DFT results

NaAgCdS2 (space group P3m1) by HSE06 → calculated minimum direct band gap 0.864 eV
Zr2TiVN4 (space group P3m1) by HISS → average volume per atom 10 Å³/atom
MoTi3C4 (space group I4/mmm) by rev-vdW-DF2 → DOS near E_F (about ±0.2 eV) 0.304 states/eV per atom
CsNdS2 (space group P63/mmc), at 3 GPa by PBEsol+SOC → largest on-site spin moment 2.851 Bohr magnetons, magnitude of the largest atomic orbital magnetic moment 1.896 Bohr magnetons
ordered CuZn0.5Cd0.5VO4 (space group C2/m) by LDA+U (remark: doubtful: it includes the strain energy of another functional's geometry) → CuCdVO4–CuZnVO4 mixing energy (Cmcm endmembers as reference) 0.139 meV per atom
Ru2Pt3 (space group R-3m), +2.4% biaxial strain in the (0001) plane by r2SCAN → average volume per atom 15 Å³/atom
LiNbO3-type LiTaO3, -3% uniaxial strain along [0001] by PET-OMat-S (machine-learned potential) (remark: without LO-TO splitting) → highest optical phonon frequency at Γ 899 cm⁻¹
Mg2S3O (space group P21) by r2SCAN-L → calculated minimum direct band gap 2.060 eV
Ga2AlN2Sb (space group Cm) by HISS+SOC → calculated bandgap energy 0.0 eV
orthorhombic CuGeO3, -1% biaxial strain in the (001) plane by HSE06+D3(BJ) (remark: not the ground state; without LO-TO splitting) → highest optical phonon frequency at Γ 900 cm⁻¹ [experimental value: unstrained CuGeO3 (orthorhombic, Pmma): highest zone-centre phonon 880 cm⁻¹ (powder, 300 K, FT-Raman spectroscopy)]
MgCrF6 (space group R-3) by r2SCAN (remark: without LO-TO splitting) → highest optical phonon frequency at Γ 655 cm⁻¹
ordered BCl0.5Br2.5 (space group Pm), at 4 GPa by rVV10 → average volume per atom 23 Å³/atom
LuScGa4S8 (space group C2/m) by r2SCAN → heat of formation -1.2 eV per atom
InSbSSe2 (space group P3m1) by LAK → conduction-band effective mass 0.20 m₀
ordered K0.5Na0.5LiSe (space group P4mm) by PBEsol → average volume per atom 22 Å³/atom
AgCuCdSiTe4 (space group I-4), -1% biaxial strain in the (110) plane by PBEsol → calculated minimum direct band gap 0.243 eV